Within rev-vdW-DF2, tolbachite (CuCl$_2$) is found to have an atomic volume of 21.4 Å³/atom. In the lab, CuCl2 (C2/m) shows a volume of 21.92 Å³/atom (diffraction).
ZnCd$_3$S$_4$ (space group P3m1, trigonal) was studied in PET-OMAD-S (machine-learned potential), where its atomic volume equals 23.3 Å³/atom.